| formula | space group | system | functional | result | lab value |
|---|---|---|---|---|---|
| Cr3FeSi4 | R3 | - | MACE-MPA-0 (machine-learned potential) | c44 109.0 GPa | - |
| InSb3Se6 | - | two-dimensional (2D) nanosheet | HSE06@PBE | calculated Eg^dir 1.450 eV | - |
| CoB | Cmcm | - | PET-OMat-S (machine-learned potential) | volume per atom 7.8 Å3/atom | CoB (Pnma): volume = 7.86 Å³/atom (diffraction) |
| RbMgHBr2 | Pmmm | - | MACE-MPA-0 (machine-learned potential) | modulus of rigidity (Hill average) 17.94 GPa; E_Hill 43.39 GPa; polycrystalline Poisson's ratio ν (Hill average) 0.209; longitudinal sound velocity vl (polycrystalline) 3.696 km/s; aggregate shear-wave velocity VS 2.241 km/s; ΘD (elastic) 251.6 K | - |